formula  symmetry  case  functional  remark  result  measured
PbN₃I  P2₁/m  -  HSE06 hybrid DFT  doubtful: this method may have relaxed the cell to another structure than the given one  computed direct band gap 3.366 eV  -
MnCrIr₂  P2/m  -  LDA (VWN)  -  mean density of states in a window of roughly ±0.2 eV centred on EF 0.823 states/eV per atom  -
cubic double perovskite Sr₂AlNbO₆  -  under biaxial strain of +0.75% in the (111) plane  r2SCAN meta-GGA  -  elastic strain energy 1.638 meV/atom; mean in-plane stress σ∥ (positive = tensile) 2.931 GPa  -
TaNb₂Ni₂Al₇  Cm  -  SevenNet-0 (machine-learned potential)  -  volume per atom 15 Å³/atom  -
Sc₂STe₂  Cm  -  rev-vdW-DF2  -  ΔEf -1.3 eV per atom  -
Cs₃TaSe₃Te  Cmc2₁  with the lattice vectors of Rb₃TaSe₃Te  HSE06 hybrid DFT  -  computed VBM–CBM gap 2.8 eV  -
ZrTaV₂O₆  R3  -  r2SCAN meta-GGA  -  volume per atom 11 Å³/atom  -
Pb₄H₆Cl₁₀Si₄  P1̄  -3.6% axial strain in the [100] direction  DFT-LDA  -  CBM effective mass 1.04 m₀  -
Co₃Pd₂Pt₃  P3m1  -  EAM (force field)  -  frequency of the lowest Γ-point optical mode (negative values denote imaginary frequencies) 31.19 cm⁻¹  -
ZrTe₅  Cmcm  under uniaxial strain of +1.5% in the [001] direction, other dimensions fixed  revPBE0  -  computed direct band gap 0.555 eV  ZrTe5 (Cmcm): band gap 0.01 eV (single crystal, approximate, chemical vapour transport grown, resistivity peak at 145 K)
AuCuIn₂Bi₄  P3m1  -  BEEF-vdW  doubtful  mean density of states in a window of roughly ±0.2 eV centred on EF 0.537 states/eV per atom  -
BaSrMnZn2As2O2  I4mm  +1% biaxial strain in the (001) plane, other dimensions held  r2SCAN meta-GGA  -  mean distance to the closest neighbouring atom 2.450 Å; shortest Sr–neighbor distance in the first coordination shell 2.634 Å; longest Sr–X distance (X = first-shell neighbor) 2.634 Å  -
Mn₈Sn  I4/mmm  under uniaxial strain of +2% in the [001] direction, other dimensions fixed  HSE06 hybrid DFT  -  mean density of states in a window of roughly ±0.2 eV centred on EF 0.487 states/eV per atom; elastic strain energy 5.159 meV/atom; σ (uniaxial, tension positive) 7.032 GPa  -
Mn2IrCo2PdGa2  P-4m2  -  PET-OMat-S (machine-learned potential)  without LO-TO splitting  highest optical phonon frequency at Γ 263 cm⁻¹  -
CaTi₂O₅  P1̄  -  DFT (PBEsol)  -  median photon energy hν for optical transitions 6.217 eV  -
NpTe  Fm-3m  -  DFT (PBEsol)  -  length of lattice vector a 6.082 Å; crystallographic density Dx 10.77 g cm⁻³; mean distance to the closest neighbouring atom 3.041 Å  a = 6.198 Å (300 K)
CuFeS₂  I4̄  +4.5% axial strain in the [001] direction  HSE06 hybrid DFT  -  total magnetic moment per atom 0.0 μ_B/atom  -
Cs₂FeF₆  P3̄m1  nonmagnetic calculation  DFT (PBEsol)  -  volume per atom 17 Å³/atom  -
Zr₃Ni₂Cu  P4/mmm  -  EAM (force field)  -  elastic stiffness constant C44 74.87 GPa; Hill-averaged Poisson ratio 0.329; longitudinal wave velocity of the polycrystalline aggregate 4.834 km/s; transverse elastic wave velocity in the polycrystal 2.439 km/s; Debye temperature ΘD from the average sound velocity 324.2 K  -
La₂MoO₆  I4̄2m  at 3 GPa  HSE06 hybrid DFT  -  computed VBM–CBM gap 4.9 eV  La2MoO6 (I-42m) at ambient pressure: band gap 3.65 eV (powder, absorption edge from reflection spectrum)
RuPd₃Ge₂Si₂  P4mm  -  PET-OMat-S (machine-learned potential)  -  volume per atom 15 Å³/atom  -
InGa₃P₂Sb₂  Cmm2  +1.5% axial strain in the [100] direction  N12  -  elastic strain energy 1.279 meV/atom; σ (uniaxial, tension positive) 1.285 GPa  -
BaCaTi₂O₆  Pmm2  -  HSE12  -  computed direct band gap 4.450 eV  -
Mn₄Ir₃PtSn₄  P4̄3m  FM configuration  BLYP  -  volume per atom 21 Å³/atom  -
Nb2Co2SiGe  P-4m2  -2.4% uniaxial strain along [001]  DD-r2SCANH  -  computed VBM–CBM gap 1.2 eV  -
As₄Se₅  P2₁/m  with the lattice vectors of As₄S₅  HSE06+D3  -  mean distance to the closest neighbouring atom 2.380 Å; average Se-site bond length (2 nearest neighbors) 2.385 Å  -
C₈H₇BrO₂  P1̄  under biaxial strain of -2% in the (001) plane  r2SCAN+D3(BJ)  -  computed direct band gap 2.529 eV  -
Pt₃AgIn₂  P4/mmm  -  HSE06 hybrid DFT  -  mean density of states in a window of roughly ±0.2 eV centred on EF 0.295 states/eV per atom  -
FeRh  Pmma  -  DFT (PBEsol)  not the ground state  volume per atom 12 Å³/atom  FeRh (Pm-3m): volume 13.41 Å³/atom (diffraction)
Fe2PtNi9  P4/mmm  -  EAM (force field)  -  arithmetic mean of the Voigt and Reuss shear moduli 70.77 GPa; VRH Young's modulus 187.2 GPa; elastic stiffness constant C11 228.1 GPa; elastic stiffness constant C12 150.5 GPa; elastic stiffness constant C13 154.3 GPa; elastic stiffness constant C33 211.8 GPa  -
InCu₂SnBi  C2/m  -  r2SCAN meta-GGA  -  computed VBM–CBM gap 0.0 eV  -
β-GaSe  P6₃/mmc  +0.5% axial strain in the [0001] direction  r2SCAN+D3(BJ)  -  strong optical absorption onset E_onset at 10 μm⁻¹ 3.155 eV; reflectance (589 nm) 24.61 %; real refractive index (589 nm) 2.968; extinction coefficient k at 589 nm 0.045; real refractive index (193 nm) 1.858; extinction coefficient k at 193 nm 2.019  unstrained GaSe (phase not stated): refractive index 3 (at 514 nm)